Crystal	Space group	Theory	Formation energy [eV per atom]	observed
TbSnGe	Cmcm	r²SCAN	-0.7	-
MgRu₅Ga₆	Immm	r²SCAN	-0.4	-
NiAs-type PtSb	P63/mmc	r²SCAN+rVV10	-0.4	formation enthalpy -105 kJ/mol (298.15 K, direct synthesis calorimetry)
NiPd₃	I4/mmm	r²SCAN	0.0	-
Hf2ZrAs	P42/n	r²SCAN	-0.8	-
Ag₈Hg₇MoSb₈Se₁₆	P1	r²SCAN+rVV10	-0.1	-
Pt5Au4	I4/mmm	r²SCAN+rVV10	0.1	-
SrCu4F12	C2/m	r²SCAN+U	-2.1	-